First-principles data

Q: What does r2SCAN give for chalcopyrite MgSiN2?
A: The computed band gap is 4.07 eV.
When MgSiN2 (wurtzite-type superstructure, orthorhombic, Pna21) is measured, the band gap is 5.6 eV (powder, X-ray absorption and emission spectroscopy).

Q: What does PBEsol give for cubic GeHf5N8 in No. 216?
A: The computed smallest direct gap is 0.777 eV.